Simulation summary

Bi2Se3, sheet by PET-OMAD-S+D3(BJ) (machine-learned potential) (remark: without LO-TO splitting) -> top optical phonon 199 cm⁻¹
NaCl-type ErSb by PBEsol -> net moment 1.3 μB per atom
Al2Cu5Rh (R-3m) by r2SCAN -> energy of formation -0.3 eV per atom
GaPO4 (I-4) by PBEsol -> shear modulus (Hill average) 18.49 GPa, Young's modulus (Hill average) 44.00 GPa, elastic constant C11 55.70 GPa, elastic constant C12 -10.81 GPa, elastic constant C13 20.21 GPa
Ca4SiIBr3 (P-43m) by PBE (remark: doubtful: it includes the strain energy of another functional's geometry) -> energy of formation -1.2 eV per atom
orthorhombic NiGe, (001) biaxial strain, ε = +1% by vdW-DF-C09 -> volume 14 Å³ per atom [experimental value: unstrained NiGe (Pnma): volume 13.40 Å³/atom (diffraction)]
ZrTi2S3Se3 (P3m1) by rev-vdW-DF2 (remark: doubtful) -> density of states within about 0.2 eV of the Fermi level 0.226 states/eV per atom
BiGaCr6 (P-6m2) by LDA -> density of states within about 0.2 eV of the Fermi level 1.156 states/eV per atom, largest spin moment on one atom 0.000 μB, spin polarisation near the Fermi level 26.94 %
FePdNi (Imm2), -3% uniaxial strain along [010] by PBEsol -> volume 12 Å³ per atom
TiTlCsH6 (P3m1) by PBE -> energy of formation 0.1 eV per atom
BiRbO3 (Pm-3m) by PET-OMat-S (machine-learned potential) -> bulk modulus 82 GPa
Mo3WS8 (P-6m2) by HSE06@PBE -> computed band gap 1.4 eV
AgFe3 (Pm-3m) by LDA -> energy of formation 0.4 eV per atom
2H-SiC (P63mc), -1.2% biaxial strain in the (10-10) plane by PBEsol -> lowest optical phonon at the zone centre (negative if imaginary) 250.9 cm⁻¹
MoWTe4, sheet, -1.5% biaxial strain in its plane by Stillinger-Weber (force field) (remark: without LO-TO splitting) -> top optical phonon 315 cm⁻¹
AlV (P-6m2), (0001) biaxial strain, ε = +1.5% by PET-OMat-S (machine-learned potential) -> energy relative to the unstrained cell 6.534 meV/atom, mean in-plane stress, positive in tension 4.147 GPa